Calculated properties

cubic mercury telluride (F-43m), -1.6% axial strain in the [110] direction by LDA → volume 33.8 Å³/atom [experimental value: unstrained HgTe (F-43m): volume 33.85 Å³/atom (diffraction)]
ZnTiO3 (Pna21) by GGA-PBE → volume 10.4 Å³/atom
HfZrO4 (P-4m2), -2.25% biaxial strain in the (001) plane by GGA-PBE → volume 11.0 Å³/atom
Au3 Co9 Ni1 Sm1 (Fmm2) by GGA-PBE → volume 14.3 Å³/atom
O8 Ru3 W1 (C2/m), -3% (010) biaxial strain by PET-OMAD-S (machine-learned potential) → volume 10.6 Å³/atom
rock-salt tantalum carbide (Fm-3m) by WC → volume 11.0 Å³/atom [experimental value: volume 11.04 Å³/atom (diffraction)]
Fe1 Ga2 Se4 (P-42m) by PET-OMat-S (machine-learned potential) (remark: not the ground state) → volume 24.7 Å³/atom
perovskite SrTaNO2 (I4/mcm), +1.5% (100) biaxial strain by GGA-PBEsol → volume 13.1 Å³/atom
As1 Ca1 Cd1 I1 (Pmm2), at a pressure of 1 GPa by PBE+D3(BJ) → volume 36.1 Å³/atom
Cd2BeSe3 (P3m1) by LDA → volume 23.3 Å³/atom
Cd1 Mg1 Se2 (P3m1) by GGA-PBEsol → volume 27.2 Å³/atom
CrMoO6 (P4/mmm) by GGA-PBE → volume 12.9 Å³/atom
Sn2Ge2SSe3 (Pm) by LDA → volume 23.2 Å³/atom
MgHg4Se2Te3 (I-4m2) by GGA-PBEsol → volume 31.7 Å³/atom
Ti2Ga2SnGe (P4mm), -1.2% biaxial strain in the (001) plane by GGA-PBEsol → volume 17.3 Å³/atom
Ga2 Li1 Pd1 (P4/mmm), P4/mmm ordered phase, 67% dissimilar pairs by GGA-PBEsol → volume 14.2 Å³/atom [experimental value: Ga2 Li1 Pd1 (Fm-3m): volume 13.87 Å³/atom (diffraction)]